DFT results

At the hybrid DFT (HSE06) level, Tl2HgSiSe4 [I-42m] (-1.5% isotropic strain within the (100) plane) shows a lattice constant c of 6.684 Å, a density of 7.176 g/cm³, a mean distance to the nearest neighbour of 2.602 Å, a shortest distance from Hg to its first shell of neighbours of 2.690 Å, a longest distance from Hg to its first shell of neighbours of 2.690 Å and a strain normal to the (100) plane of 1.288 %. As measured, unstrained Tl2HgSiSe4 (tetragonal, I-42m) has a density of 7.39 g/cm³ (X-ray density). As measured, unstrained Tl2HgSiSe4 (I-42m) has a = 8.003, c = 6.688 Å.
At the DFT-PBEsol level, AgSnF6 [P-1] shows a lattice constant c of 5.681 Å, a density of 4.585 g/cm³ and a mean distance to the nearest neighbour of 1.997 Å. In experiments on it, a = 5.204, b = 5.253, c = 5.632 Å (powder, on the paper's own axes).
According to DFT-PBEsol, GdCuMnGe2 [I-4m2] (-1.2% isotropic strain within the (100) plane) has a lattice constant c of 10.35 Å, a density of 8.429 g/cm³, a mean distance to the nearest neighbour of 2.543 Å, a shortest distance from Cu to its first shell of neighbours of 2.405 Å, a longest distance from Cu to its first shell of neighbours of 2.419 Å and a strain normal to the (100) plane of 0.984 %.
At the DFT (r2SCAN) level, MnOsAl [P4/nmm] (+2% [100] uniaxial strain) shows a lattice constant c of 9.271 Å, a density of 11.95 g/cm³, a mean distance to the nearest neighbour of 2.501 Å, a shortest distance from Al to its first shell of neighbours of 2.497 Å, a longest distance from Al to its first shell of neighbours of 2.890 Å and a mean transverse strain of -0.661 %.